monoclinic PuK2Cl6 [No. 12] by DFT (PBEsol) -> volume 30.0 Å³/atom; vs measured: volume = 31.14 Å³/atom (diffraction)